Simulation summary

* Ga2AsBi (I-42d): DFT-r2SCAN unit-cell parameter a 6.019 angstrom, lattice parameter c 11.92 angstrom
* AgCu3In4Te8 (P1, triclinic): DFT-r2SCAN unit-cell parameter a 6.291 angstrom, b-axis lattice constant 7.717 angstrom, lattice parameter c 11.78 angstrom
* AgCrTiS4 (I212121), Te substituting for S (next to 1 Ag, 2 Cr and 1 Ti), 1 in 16: DFT-PBEsol unit-cell parameter a 7.121 angstrom, b-axis lattice constant 7.310 angstrom, lattice parameter c 10.11 angstrom, average bond length at the dopant site (4 nearest neighbors) 2.687 angstrom, change in average atomic volume 2.109 %
* LaCrS3 (Pnma, orthorhombic): DFT-HSE06 unit-cell parameter a 7.850 angstrom, b-axis lattice constant 3.815 angstrom, lattice parameter c 13.17 angstrom, ρ 4.836 g/cc, average distance from each atom to its closest neighbor 2.517 angstrom, closest atom–atom distance 2.380 angstrom [expt.: a = 7.87, b = 3.85, c = 13.34 Å (on the paper's own axes); LaCrS3 (triclinic): density 4.24 g/cm³ (single crystal, X-ray density)]